Benchmark for delta-TiCu (P4/mmm)

Lattice constant c. Experiment gives 2.856 Å (δ, L1_0). Calculations give 3.764 Å with r2SCAN meta-GGA, 3.797 Å with DFT (PBEsol) and 3.828 Å with DFT (PBE).

Volume. Experiment gives 14.08 Å³/atom (diffraction). Calculations give 13.14 Å³/atom with DFT-LDA, 13.76 Å³/atom with vdW-DF-cx, 14.02 Å³/atom with r2SCAN meta-GGA, 13.66 Å³/atom with DFT (PBEsol), 14.35 Å³/atom with DFT (PBE), 14.43 Å³/atom with MACE-MPA-0 (machine-learned potential), 14.29 Å³/atom with HSE06 hybrid DFT, 14.25 Å³/atom with PW91 and 13.81 Å³/atom with OFR2.

Lattice constant a. Measurements give 3.14 Å (δ, L1_0). Calculations give 2.731 Å with r2SCAN meta-GGA, 2.685 Å with DFT (PBEsol) and 2.739 Å with DFT (PBE).